Simulation summary

r2SCAN gives Ca4SnBi4 (P3m1, #156) a volume of 34 Å3/atom.

vdW-DF3-opt2 gives rhombohedral Sb2Te3 (R-3m) a volume of 33 Å3/atom. Experimentally, it has a volume of 31.97 Å³/atom (302 K, diffraction).